Simulation summary

r²SCAN+D4 run on YSbS3(001) surface (P21/m) finished: surface energy σ = 0.12 J/m²
r2SCAN meta-GGA run on H-phase Ti2AlN finished: heat of formation = -1.29 eV per atom
r²SCAN with independent particles and HSE06's gap, where absorption reaches 1 per μm run on LiMgAlMo3O12 (P-1) finished: photon energy at α = 1 × 10⁴ cm⁻¹ = 5.39 eV
r²SCAN, Reuss's bound at 300 K run on Nb2GaC MAX phase finished: bulk modulus (Reuss bound) at room temperature calculated with r²SCAN = 180.5 GPa
r2SCAN meta-GGA run on alpha-Al2O3 (R-3c) finished: maximum directional lattice thermal conductivity at room temperature from the Boltzmann transport equation with r2SCAN = 38.24 W/m-K
r2SCAN meta-GGA run on Mn-Au compound MnAu2 (I4/mmm) finished: density ρ = 14.82 g/cm3, ΔE vs. competing phases = -13 meV per atom, cohesive energy = 3.64 eV per atom, DOS at the Fermi level = 0.32 per eV per atom; vs observed: density 15.33 g/cm³ (body-centred tetragonal, powder, Debye-Scherrer X-ray diffraction)
r2SCAN meta-GGA run on Na2ZnGeO4 (P2/m) finished: volume per atom = 10.3 Å^3/atom; vs observed: Na2ZnGeO4 (Pc): volume 13.26 Å³/atom (diffraction)
r²SCAN+rVV10 run on CdSiSb2 (I-42d) finished: density ρ = 5.33 g/cm3, ΔE vs. competing phases = 79 meV per atom, cohesive energy = 2.90 eV per atom
HSE06 hybrid DFT run on InSiO3 (P-31m) finished: κph(300 K) along a from HSE06 Boltzmann transport calculations = 30.08 W/m-K, HSE06-BTE κl ∥ b at room temperature = 30.08 W/m-K, κL,c (300 K, BTE, HSE06) = 19.27 W/m-K, phonon mean free path at 50% cumulative lattice thermal conductivity at room temperature (BTE, HSE06) = 308.4 nm, average isotopically pure lattice thermal conductivity at room temperature (BTE, HSE06) = 26.54 W/m-K, relative contribution of four-phonon processes to the scattering of heat-carrying modes at room temperature, from the Boltzmann transport equation with HSE06 = 3.2 %
Boltzmann equation in r²SCAN run on BaCdS2 (Pnma) finished: Wigner coherence term as a fraction of the total lattice thermal conductivity at room temperature (r2SCAN, Boltzmann transport) = 13.90 %, κph anisotropy ratio (max/min, 300 K, r2SCAN-BTE) = 1.79, lattice thermal conductivity along the least conductive direction at room temperature (BTE, r2SCAN) = 0.92 W/m-K, r2SCAN BTE mode-averaged phonon linewidth normalized by frequency at room temperature = 4.14 %, directionally averaged lattice contribution to the thermal conductivity at room temperature (DFT, r2SCAN) = 1.2 W/m-K
DFT (PBEsol) run on CrB-type ScSi (Cmcm) finished: bulk modulus B = 109 GPa
DD-RSH-CAM with spin-orbit coupling run on Cu2BeSiTe4 (I-4) finished: calculated minimum direct energy gap less the fundamental gap with the dielectric-dependent range-separated hybrid DD-RSH-CAM = 0.40 eV
r2SCAN meta-GGA run on InO (I4/mmm) finished: density ρ = 5.96 g/cm3, ΔE vs. competing phases = -4 meV per atom, cohesive energy = 4.15 eV per atom
r²SCAN+rVV10 run on lanthanum bismuth titanium oxide (La2Bi2Ti3O12) (I4/mmm) finished: net magnetic moment μ = 0.00 μB per atom
r²SCAN+DMFT at 600 K with a fixed double counting run on lutetium manganese aluminum germanide (LuMn6AlGe5) (P-6m2), double counting: fixed, bands: r2scan, kelvin: 600 finished: change in resistivity ρ on lowering the assumed scattering rate from Γ to Γ/10 = 3 %, paramagnetic-state power factor at 600 K from dynamical mean-field theory = 0.1 μW/(cm K²), κel (DMFT, PM phase, T = 600 K) = 7.2 W/m-K
Meep, on r²SCAN run on scandium hafnium nitride (ScHf2N2) (Immm) finished: extinction ratio of the wire-grid polariser at a wavelength of 365 nm = 21.0 dB, wire-grid transmission for the passed polarisation at 365 nm = 64 %
r²SCAN+U run on NiSO4 (Pnma) finished: heat of formation = -1.51 eV per atom; vs observed: NiSO4 (Cmcm): formation enthalpy -213 kcal/mol (298 K, dissociation pressure)
r²SCAN+U run on PrCrTeO6 (P-31c), (10-12) surface finished: surface energy σ = 1.24 J/m²
r2SCAN meta-GGA run on Y4P3Se (I4/mmm) finished: product λ⟨ω²⟩ of EPC constant and mean square phonon frequency in r2SCAN, with any SOC correction = 122 meV², Allen-Dynes logarithmic average frequency ωln (r2SCAN, any SOC correction included) = 22.6 meV, defect-free depairing current density jdp = 0.00 MA/cm²
Meep, on r²SCAN run on strontium calcium iridium oxide (Sr3CaIr2O9) (P-3m1) finished: extinction ratio of the wire-grid polariser at a wavelength of 193 nm = 20.7 dB, wire-grid transmission for the passed polarisation at 193 nm = 35 %
PBEsol, with HSE06's band energies run on chalcopyrite MgSnP2, carriers: holes finished: acoustic scattering fraction of the p-type resistivity ρac/ρ (nearest 5%) = 15 %, hole density-of-states effective mass (HSE06 bands) = 0.66 m_0
Eliashberg theory (on r²SCAN's linear response, with PBEsol's spin-orbit correction) run on tungsten molybdenum boride (WMoB2) (Amm2) finished: γ (r2SCAN, with SOC correction if any) = 6.18 mJ/(mol K²), anisotropic Migdal–Eliashberg critical temperature Tc (r²SCAN, SOC-corrected where applicable) = 5.5 K, electron-phonon coupling strength = 0.62, isotropic Eliashberg Tc (r2SCAN, SOC-corrected where applicable) = 5.1 K, r2SCAN Fermi-surface spread of the superconducting gap Δk, including any spin-orbit correction = 51 %, r2SCAN London penetration depth λL in the clean limit, including any SOC correction = 36 nm
Boltzmann equation in the hybrid HSE06, with La's mass set to 88.9 run on lanthanum molybdenum oxide (LaMoO3) (Pnma), temperature: 300, mass of: La, mass: 88.9 finished: phonon ⟨Γ/ω⟩ at room temperature (HSE06, BTE, modified mass for one element) = 2.15 %, wave-like tunneling fraction of κL at room temperature from the HSE06 Boltzmann transport equation with one element's atomic mass altered = 7.59 %, relative contribution of four-phonon processes to the scattering of heat-carrying modes at room temperature, from the HSE06 Boltzmann transport equation with the atomic mass of one element modified = 7.2 %, Λ50% of κL accumulation (300 K, BTE, HSE06, one element's mass changed) = 29.8 nm
r2SCAN meta-GGA run on Ti8C3N4 (C2/m) finished: density ρ = 5.08 g/cm3, ΔE vs. competing phases = 26 meV per atom, cohesive energy = 6.80 eV per atom, DOS at the Fermi level = 0.26 per eV per atom
r2SCAN meta-GGA run on Zr5As2Te4 (C2/m) finished: bulk modulus B = 75 GPa
r²SCAN+rVV10 run on lithium barium antimonide (LiBaSb) (P63/mmc), (11-24) slab finished: surface energy σ = 0.69 J/m²
Boltzmann equation in PBEsol run on calcium tin nitride (Ca3SnN3) (R-3), temperature: 300 finished: average lattice thermal conductivity at room temperature from the Boltzmann transport equation (PBEsol) = 4.07 W/m-K, smallest principal value of the PBEsol BTE lattice thermal conductivity tensor at room temperature = 3.34 W/m-K, κL,max/κL,min at room temperature from the PBEsol phonon BTE = 1.33, phonon ⟨Γ/ω⟩ at room temperature (PBEsol, BTE) = 3.03 %, fraction of lattice thermal conductivity due to wave-like tunneling at room temperature from the Boltzmann transport equation with PBEsol = 9.08 %
r2SCAN meta-GGA run on Ti-Cu compound Ti2Cu (I4/mmm), (110) slab finished: surface energy σ = 2.20 J/m²
r2SCAN meta-GGA run on Ag-Sn compound Ag8Sn3 (C2/m) finished: heat of formation = 0.05 eV per atom
r2SCAN meta-GGA run on nickel gallium germanide (Ni4Ga3Ge) (R3), (01-12) slab, NM calculation finished: surface energy σ = 1.48 J/m²
r²SCAN, from the optical spectrum run on YNi3Si2 (P6/mmm) finished: intraband plasma frequency = 4.92 eV
r²SCAN+rVV10 run on magnesium cadmium oxide (Mg2CdO3) (P-3m1) finished: net magnetic moment μ = 0.00 μB per atom